DFT results

With r2SCAN meta-GGA, we obtain for an O atom (bonded to 2 In and 2 Zn; to 3 In and 1 Zn without the defect; 2.53 Å from the defect) at an O vacancy with one H 3.3 Å away (charge -1; as H on metal; the missing O was bonded to 3 In and 1 Zn; the metals nearest to the vacant site are In at 1.7 Å, In at 2.1 Å, In at 2.5 Å, In at 2.7 Å and Zn at 3.7 Å) in In-Ga-Zn oxide (amorphous, 3:1:2 metal atomic ratio) (remark: such values missed their lab check; a learned potential made the glass; it may ionize in a larger cell; metals trap two of the electrons, and in HSE06 such forms are almost never as stable as charge +1) a ¹⁷O NMR quadrupolar coupling parameter C_Q of 2.76 MHz and an EFG tensor asymmetry of 0.11.
With r²SCAN+rVV10, we obtain for antipolar orthorhombic (Pbca) ZrO2 with Ca on 6.25% of the cation sites and Ta on 12.5% of the cation sites (stress-free, one quasi-random Zr26Ta4Ca2O64 cell) an average Bader charge of Ta of 3.03 e, an average Bader charge of Zr of 2.69 e, an average Bader charge of Ca of 1.58 e and an average Bader charge of O of -1.33 e.
With LAK on r²SCAN geometries, we obtain for a Zn atom (bonded to 4 O; 3.60 Å from the defect) at interstitial H (charge +1; as a hydroxyl; nearest metals Zn at 2.5 Å, Ga at 2.5 Å, Zn at 2.6 Å, Zn at 2.9 Å and Zn at 3.1 Å) in gallium zinc oxide (amorphous, 1 Ga per 2 Zn) (remark: such values missed their lab check; a learned potential made the glass) a ⁶⁷Zn NQCC (C_Q) of 17.9 MHz.
With RPBE, we obtain for a single nickel adatom at the B-type step edge, with its triangular microfacet, on aluminum (111) (remark: the adatom is metastable, as it's lower once it enters or rearranges the surface) a step-foot site energy referenced to the terrace of -0.888 eV.
With r²SCAN+rVV10, we obtain for a wurtzite AlN(0001) capacitor with short-circuited Pt(111) electrodes (8 cation planes thick, fcc Pt strained to fit the film, abrupt single-domain model, with 1/3 N added for each outermost cation at its top interface, polarized away from the top interface) (remark: not checked against measurements; an electrode reconstructed) a fraction of the bulk out-of-plane polarization retained at the center of the film of 102 %.
With DD-PBE0 on HSE06 geometries, we obtain for the Mg_Zn–Li_Zn complex in indium gallium zinc oxide (InGaZnO4) (P2/m) (Ga and Zn ordered in rows, charge +1, spin 1, about Cs symmetry, nucleus: In with 6 O at 2.15 to 2.26 Å, 3.1 Å from the atom with the most spin, mean of 2 alike) a ¹¹⁵In nuclear quadrupole coupling constant of 204 MHz and a ∫(ρ↑ − ρ↓) dV over the atom's Voronoi cell of -0.003 electrons.
With PBE0-D3(BJ)//ωB97X-D3(BJ), we obtain for the product complex of the gas-phase silylation ScCp2Cl + SiH4 → Sc(SiH3)CpCl + CpH (singlet) (remark: not checked against measurements) an enthalpy relative to the separated reactants at 298 K of 111.7 kJ mol⁻¹.
With optB88-vdW//rev-vdW-DF2, we obtain for the elementary step CH3CNC(CH2)CH2* → CH3CNC(CH)CH2* + H* on the Al/Cu-terminated θ-CuAl2(101) surface (remark: the same calculation in rev-vdW-DF2 missed its lab check; the surface itself rearranges) an Ea from the adsorbed reactant of 1.55 eV.
With PBEsol on HSE06 geometries, we obtain for the point defect Pd_Ga in gallium monoarsenide (GaAs) (charge 0, spin 3/2, about Td symmetry, nucleus: Ga with 4 As at 2.45 Å, 8.01 Å from the atom with the most spin, mean of 12 alike) (remark: the ground state is unsure; the isotropic part lacks core polarization) a Fermi contact term for ⁶⁹Ga of 6.51 MHz and a dipolar hyperfine coupling T(⁶⁹Ga) (A∥ = A_iso + 2T) of 0.66 MHz.
With PBEsol ΔSCF on HSE06 geometries, we obtain for a Hf atom (bonded to 5 O at 1.95 to 2.42 Å and 1 F at 2.17 Å; bonded to the added F; 0.7 Å into the amorphous HfO2 from the interface) at an O vacancy with added F (charge +1; 1.2 Å into the amorphous HfO2 from the interface) in a stack of a-HfO2/a-SiO2 stack (remark: atoms' shifts narrowly missed their lab check; one small model of the interface; includes a wider rearrangement of the stack; the frozen core made Hf's shifts 21% too large in test molecules) a change in the same atom's Hf 4f binding energy on introducing the defect of 0.49 eV, a Hf 4f ΔBE, initial-state part (with defect minus without, same atom) of 0.42 eV and a Hf 4f chemical shift due to final-state effects, relative to the same atom in the defect-free system of 0.07 eV.
With HISS, we obtain for C on Si's site next to F on C's site in 4H-SiC (P63mc) (on the hexagonal site of Si and the quasi-cubic site of C, and after taking an electron on the hexagonal site of C and the hexagonal site of Si, net spin 1 μB at charge -2 and 0 μB at charge -3, in a metastable form at charge -3) (remark: one charge is never the lowest (negative U); such values missed their lab check) a vertical absorption energy for exciting an electron from the defect at charge -3 to the conduction band of 0.74 eV and a vertical photoluminescence energy for hole capture at charge -3 of 2.95 eV.
With RPBE on rescaled r²SCAN geometries, we obtain for a free-standing 0.63 nm diameter [111] nanowire of triniobium aluminide (Nb3Al) (Pm-3n) (16 atoms/cell, cell formula Al4Nb12) (remark: partly reconstructed from the ideal cut; functionals differ widely on its moments; its moments gain little, and may vanish with more k-points) a theoretical band gap of 0.11 eV. Experimentally, undoped Nb3Al (Pm-3n) has a band gap of 0 eV (a metal, no gap).
With rev-vdW-DF2, we obtain for an ordered monolayer of the phosphonic acid C6H7O3P (R-PO(OH)2 → RPO3H* + H*, R = phenyl, H* on a surface anion) on pristine (1-102) face of the α polymorph of Al2O3 (molecules packed at 2.74 per nm², 2 to a cell) (remark: this kind of calculation missed its lab check; protons moved, so the layer isn't quite the equation's product) a ML thickness (top atom of uncoated substrate to top atom of film, leaving out H) of 5.0 angstrom.
Calculations on the recoil ejection of Cl from the surface of initially bare cubic TaN(100), then modified (added Cl: 7.8 per nm²) (T = 0 K, cell area A = 0.77 nm², E_recoil = 4.227 eV, outward and ⊥ surface, outermost Cl bound to 1 surface Ta, single trajectory) with r²SCAN molecular dynamics yield a displacement of Cl along the outward surface normal after 13.02 fs of 0.59 angstrom, a displacement of Cl along the outward surface normal after 24.98 fs of 1.03 angstrom, a displacement of Cl along the outward surface normal after 41.73 fs of 1.52 angstrom, a displacement of Cl along the outward surface normal after 64.18 fs of 2.03 angstrom and a displacement of Cl along the outward surface normal after 89.45 fs of 2.52 angstrom.
With r2SCAN meta-GGA, we obtain for the oxygen interstitial (O_i) in the vicinity of the SiO2–4H-SiC(11-20) interface (1.7 Å into the 4H-SiC from interface 2, bonded to 3 Si at charge +2, bonded to 1 C + 1 Si at charge -2, Fermi level at the VBM of 4H-SiC, against O2 molecules) (remark: one site in one model; includes a wider rearrangement of the stack; not checked against measurements) a formation energy (q = -1) of 0.96 eV and a formation energy (q = -2) of 3.51 eV.
With RPBE//r²SCAN+rVV10, we obtain for the reaction O-GaMe2* + H2O → O-GaMe(OH)* + CH4 (co-reactant's ligand exchange; following O-H* + GaMe3 → O-GaMe2* + CH4; the grafted Ga is bonded to one O and one OH of the surface) on bixbyite-structure In2O3(111) surface hydroxylated with 3.4 bridge-bonded OH per nm² (1.78 nm² surface cell) (remark: r2SCAN+rVV10 missed its lab check on barriers; the barrier may be largely the molecule's release from another site) an Ea,fwd, largest local-minimum-to-saddle rise of 1.34 eV, a transition state energy with respect to the isolated reactants of 0.91 eV and an Ea,rev (largest minimum-to-saddle rise) of 0.78 eV.
Calculations on Cr on C's site in C (Fd-3m) (charge +1, 1 unpaired electron) with r2SCAN meta-GGA (remark: rough, as its electronic state depends on the k-points; sensitive to a small gap between the defect's levels) yield a force constant k of the Cr–C stretch (4 nearest C atoms) of 27.8 eV/Å².
With LAK on r²SCAN geometries, we obtain for a Ga atom (bonded to 5 O; 2.76 Å from the defect) at interstitial H (charge -1; as a hydroxyl; nearest metals Ga at 2.6 Å, Ga at 2.6 Å, Ga at 2.7 Å, Ga at 2.8 Å and Ga at 3.0 Å) in indium gallium oxide (amorphous, 1 In per 5 Ga) (remark: such values missed their lab check; a learned potential made the glass; metals trap two of the electrons, and in HSE06 such forms are almost never as stable as charge +1; includes a lasting rearrangement of the glass) a ⁷¹Ga quadrupolar coupling constant C_Q of -16.4 MHz.
Calculations on the etch step *Ga + *NH2 + HF(g) → *Ga-F + NH3(g) (HF turning NH2 into NH3; once the site has reacted with 1 HF) on GaN(10-10) with coadsorbed NH2 (one on each surface Ga) and H (one on each surface N) (0.99 nm² surface cell) with rev-vdW-DF2//r²SCAN+rVV10 (remark: not checked against measurements) yield an adsorption energy of the pre-reaction complex (negative if exothermic) of -0.66 eV, an energy of reaction for infinitely separated reactants and products of -0.50 eV, a ΔE_rxn (separated reactants → separated products, best site found) of -0.93 eV and a final-state energy relative to the separated reactants (products still adsorbed) of -0.65 eV.
With HSE06 hybrid DFT, we obtain for the carbon interstitial (C_i) in the vicinity of the Al2O3–4H-SiC(0001) interface (4.4 Å into the amorphous Al2O3 from interface 2, the C face, (000-1), of 4H-SiC against Al2O3, bonded to 1 Al + 2 O at charge +2, bonded to 3 Al + 1 O at charge -2, Fermi level at the VBM of 4H-SiC, against graphite) (remark: one site in one model; includes a wider rearrangement of the stack; the defect moves or rebonds away from this site; not checked against measurements) a formation energy (q = -2) of 8.49 eV.
With RPBE//r²SCAN+rVV10, we obtain for the etch step (*N)(*O)2SiF + HF(g) → (*N)(*O)SiF2 + *OH (HF breaking the Si-O back bond) on amorphous Si2N2O with 1.7 × 10¹⁴ NH2/cm², 3.4 × 10¹⁴ OH/cm² and 3.4 × 10¹⁴ NH/cm² (at the Si initially bonded to F (1.59 Å), O (1.62 Å), O (1.62 Å) and N (1.70 Å), breaking its 1.62 Å bond, 1.18 nm² cell) (remark: r2SCAN+rVV10 missed its lab check on barriers; a higher saddle may lie on the way; its edge-sharing tetrahedra may be unusually reactive; one patch of a glass that a learned potential made; one site of one small amorphous model; the surface is metastable, as it has a lower form) an activation barrier relative to the adsorbed reactants of 1.29 eV, a barrier height relative to the separated reactants of 0.81 eV and a reverse activation energy of 0.79 eV.
With r²SCAN+rVV10, we obtain for polar o-ZrO2 with 12.5% of the cations replaced by Ce (film orientation (111), biaxial strain +2%, one Zr28Ce4O64 SQS, switching path: uniform, polar ↔ spacer layer swap) (remark: this method missed its lab check; real films switch at far lower fields) an Ec,int from the path's maximum slope, forward direction of 4.6 MV/cm and an Ec (intrinsic, max. path slope, backward) of 3.9 MV/cm.
Calculations on the etch step (*O)3Si(OH) + H2O(g) → (*O)2Si(OH)2 + *OH (H2O breaking the Si-O back bond, with a neighbouring group of the surface as the proton's relay) on amorphous SiO2 with 1.4 free OH per nm² (at the Si that starts bonded to O at 1.62, O at 1.64, O at 1.64 and O at 1.66 Å, whose 1.64 Å bond breaks, 1.45 nm² cell) with r²SCAN+rVV10 (remark: one patch of a glass that a learned potential made; one site of one small amorphous model; other bonds change too; the surface is metastable, as it has a lower form) yield an equilibrium length of the product's new Si-O bond of 1.63 angstrom, a r(O–H) of the shorter new bond in the product of 0.96 angstrom and a d(O-H) of the newly formed bond in the product, longer of two of 0.97 angstrom.
With spin-polarized r²SCAN+rVV10 on geometries relaxed without spin, we obtain for a shorted ferroelectric capacitor with P4mm PbZr0.5Ti0.5O3(001) meeting the terminal Co plane of CoAl(001) at both interfaces (16 cation planes thick, ending in (Zr,Ti)O2 below and PbO above, ordered alloy, CsCl-type CoAl strained to fit the film, abrupt single-domain model, at the bottom electrode) (remark: the same calculation in r2SCAN+rVV10 missed its lab check; sensitive to spin; a band edge is near the Fermi level in r2SCAN+rVV10, so carriers may spill into the film; includes any change in the interface's bonding) an electron barrier change ΔΦn upon polarization switching (away from the electrode minus toward it) of 0.97 eV.